Within SevenNet-l3i5 (machine-learned potential), orthorhombic Nb2W3Pt in Cmmm (remark: without LO-TO splitting) is found to have a highest Γ-point phonon frequency of 191 cm⁻¹.
Within GGA-PBEsol, tetragonal Al2Ge2O7 in P43212 (remark: without LO-TO splitting) is found to have a highest Γ-point phonon frequency of 930 cm⁻¹.
tetragonal ordered Cd0.4Hg0.4Zn0.2Se in I-4m2 was studied in GGA-PBEsol (remark: without LO-TO splitting), where its highest Γ-point phonon frequency equals 201 cm⁻¹.
cubic Laves phase CaRh2 was studied in BLYP (remark: without LO-TO splitting), where its highest Γ-point phonon frequency equals 249 cm⁻¹.
orthorhombic PdNi5B2 in Immm was studied in MACE-MPA-0 (machine-learned potential) (remark: without LO-TO splitting), where its highest Γ-point phonon frequency equals 549 cm⁻¹.
Within HSE06, tetragonal LaIr2Sn2 in I4/mmm (remark: without LO-TO splitting) is found to have a highest Γ-point phonon frequency of 227 cm⁻¹.
La3IrCuNiAl3 in P-62m was studied in PET-OMat-S (machine-learned potential) (remark: without LO-TO splitting), where its highest Γ-point phonon frequency equals 312 cm⁻¹.
trigonal ordered Ba0.5Sr0.5SO4 in P-3m1 was studied in GGA-PBEsol (remark: without LO-TO splitting), where its highest Γ-point phonon frequency equals 1142 cm⁻¹.
In experiments on unstrained ScF3 (Pm-3m), the highest zone-centre phonon is 520 cm⁻¹ (powder, infrared absorption band). Within GGA-PBEsol, ReO3-type scandium fluoride (-1% uniaxial strain along [110]) (remark: without LO-TO splitting) is found to have a highest Γ-point phonon frequency of 463 cm⁻¹.
Within PET-OMAD-S (machine-learned potential), Mg6TiO8 in Fm-3m (+2% uniaxial strain along [001], other dimensions held) (remark: without LO-TO splitting) is found to have a highest Γ-point phonon frequency of 635 cm⁻¹.
tetragonal Mg3LaHf2 in P4/mmm was studied in GGA-PBEsol (remark: without LO-TO splitting), where its highest Γ-point phonon frequency equals 254 cm⁻¹.
triclinic C26H8Cl2F14N2O4 in P-1 was studied in SevenNet-l3i5+D3(BJ) (machine-learned potential) (remark: without LO-TO splitting), where its highest Γ-point phonon frequency equals 3134 cm⁻¹.